Benchmark for C4H8ClN5 (P-1)

Volume. Experiment gives 9.85 Å³/atom (291 K, diffraction). Calculations give 9.36 Å³/atom with r2SCAN+rVV10.